When ZrSiO4 (I41/amd) is measured, the volume is 10.88 Å³/atom (diffraction).
Q: What does SevenNet-l3i5 (machine-learned potential) give for zircon-type ZrSiO4?
A: The volume is 11.3 Å³ per atom.

Task: estimate the r2SCAN meta-GGA result for the neutral selenium vacancy (next to 1 Ti and 2 Zr) in a sheet of ZrTiSe2Te2 (36 atoms/cell) (remark: doubtful).
Answer: work function 4.98 eV

Q: What does r2SCAN meta-GGA give for the (0001) surface of Lu (space group P63/mmc) (21.9 Å film) (remark: doubtful: it includes the strain energy of another functional's geometry)?
A: The surface energy is 1.29 J/m².

Q: What does r2SCAN meta-GGA give for the (100) surface of Co5Ge2Si3 (space group C2/m) (17.9 Å film)?
A: The density of states within about 0.2 eV of the Fermi level is 0.446 states/eV per atom, the spin polarisation near the Fermi level is -3.00 % and the largest spin moment on one atom is 0.917 μB.

Q: What does PBE+D3(BJ) give for silicon disulfide (space group P21/c)?
A: The hole mass (harmonic mean over directions) is 1.388 m_e.

Q: What does MACE-MPA-0 (machine-learned potential) give for MgCd2ZnS2O2 (space group Amm2)?
A: The transverse speed of sound in a polycrystal is 2.164 km/s and the elastic Debye temperature is 269.0 K.

Task: estimate the DFT (PBEsol) result for monoclinic indium germanate.
Answer: formation energy -1.68 eV per atom

Task: estimate the WC result for a neutral gallium-on-indium antisite in IGZO (space group R3m) (28-atom simulation cell, with respect to the elemental phases) (remark: doubtful: it includes the strain energy of another functional's geometry).
Answer: formation energy -0.35 eV